Computed values

Calculations on CsRbAl2BrCl5 in Imm2 (on the lattice of CsRbTl2BrCl5) with HSE06@PBE yield a calculated smallest direct gap of 3.446 eV.
With PBE+D4, we obtain for Al3P2Sb in P3m1 a formation energy per atom of -0.4 eV per atom.
Calculations on KLaZr2O6 in Pmm2 with DFT-PBEsol (remark: doubtful) yield a CBM effective mass of 0.70 m_0.
With DFT-PBEsol, we obtain for ordered Hf₀.₅Ti₀.₅Si in Pmc2₁ (-3% strain along [010], no Poisson relaxation) an electronic density of states near the Fermi level (within about 0.2 eV) of 0.250 states/eV per atom, a strain-induced change in total energy of 15.80 meV atom⁻¹ and a uniaxial stress (tension positive) of -10.65 GPa.
With DFT-PBEsol, we obtain for M'-YTaO₄ in P2/c (-3% (100) biaxial strain) a lattice constant a of 5.200 Å, a length of lattice vector b of 5.259 Å, a cell parameter along the c axis of 5.128 Å, a calculated density of 7.949 g/cm³, a mean distance to the closest neighbouring atom of 1.969 Å and a minimum first-shell distance around O of 1.874 Å. When YTaO4 (M' monoclinic, P2/c) is measured, the density is 7.55 g/cm³ (lightly doped phosphor). When YTaO4 (P2/c) is measured, a = 5.109, c = 5.296 Å (powder, synchrotron X-ray diffraction, on the paper's own axes).
Calculations on Ni2Ge in P63/mmc (+2% biaxial strain in the (0001) plane) with BLYP yield a V/N of 13 A^3/atom.
With DFT-PBE, we obtain for Ge a V/N of 24 A^3/atom. In experiments on it, the volume is 22.64 Å³/atom (298 K, diffraction).
With rSCAN, we obtain for tetragonal GeO₂ a minimum optical phonon frequency ω_min at the Γ point (imaginary modes negative) of 160.8 cm-1.
With PET-OMat-S (machine-learned potential), we obtain for AgTlSe₂ in R-3m a minimum optical phonon frequency ω_min at the Γ point (imaginary modes negative) of 56.73 cm-1.
Calculations on Co3Pd5Ni2 in P3m1 with SevenNet-l3i5 (machine-learned potential) yield a formation energy per atom of 0.1 eV per atom.
With DFT-HSE06, we obtain for LaPrCl₆ in P-6 (+1.6% (0001) biaxial strain) a maximum spin magnetic moment on a single atom of 1.905 μ_B.
Calculations on GeSSe in P63mc with PET-OMat-S+D3(BJ) (machine-learned potential) yield an incompressibility of 38 GPa.
Calculations on PbAl₂ZrO₆ in P4/mmm (at p = 12 GPa) with PET-OMAD-S (machine-learned potential) yield a V/N of 10 A^3/atom.
With DFT-PBEsol, we obtain for Mg5Cd3S8 in P222 (+1% uniaxial strain along [100]) a longest S bond length in the first coordination shell of 2.526 Å and a mean transverse strain ε_trans of -0.416 %.
With PET-OMat-S+D3(BJ) (machine-learned potential), we obtain for LiSbS₂ in R-3m (+2% strain along [11-20], no Poisson relaxation) a strain-induced change in total energy of 2.304 meV atom⁻¹ and a uniaxial stress (tension positive) of 1.880 GPa.
With PET-OMat-S (machine-learned potential), we obtain for Li2PdO2 in Immm (+3% biaxial strain in the (100) plane) a strain-induced change in total energy of 8.877 meV atom⁻¹ and a mean in-plane stress σ∥ (positive = tensile) of 4.278 GPa.
Calculations on BaPbZr₂O₆ in Pmm2 (+3% (001) biaxial strain, out-of-plane dimension fixed) with PET-MAD-S 1.6 (machine-learned potential) yield a strain-induced change in total energy of 26.25 meV atom⁻¹ and a mean in-plane stress σ∥ (positive = tensile) of 8.822 GPa.
Calculations on Eu2Cu2RuP4 in Ibam with PBE+U yield a net magnetic moment μ of 0.0 μB/atom.
With rev-vdW-DF2, we obtain for Sn₆C₅Ge in P3m1 a calculated density of 6.487 g/cm³, a mean distance to the closest neighbouring atom of 2.240 Å, a lattice constant a of 3.648 Å, a cell parameter along the c axis of 18.77 Å and a d_avg (Sn site to first-shell neighbours) of 2.218 Å.
With PET-OMat-S (machine-learned potential), we obtain for NaTaO₃ in R3c a highest zone-center phonon frequency of the computed cell of 926.2 cm-1.
With PET-OMat-S (machine-learned potential), we obtain for CoNiSnSi in P4mm (-0.5% (001) biaxial strain) a V/N of 14 A^3/atom.
Calculations on ScPb₂NbO₆ in P4/mmm with DFT-PBEsol yield a calculated smallest direct gap of 1.389 eV. Measurements on ScPb2NbO6 (alloy, Pm-3m) find a band gap of 3.2 eV (optical absorption edge).
Calculations on ordered W₀.₅Mo₀.₅Se₀.₅S₀.₅Te in P3m1 (-1.6% strain applied along the [11-20] axis) with rev-vdW-DF2 yield a directional harmonic mean hole mass ⟨1/mh*⟩⁻¹ of 1.167 m_0, a strain-induced change in total energy of 3.027 meV atom⁻¹ and a uniaxial stress (tension positive) of -2.727 GPa.
With DFT-r2SCAN, we obtain for MoPtNiAl3 in Amm2 an electronic density of states near the Fermi level (within about 0.2 eV) of 0.521 states/eV per atom.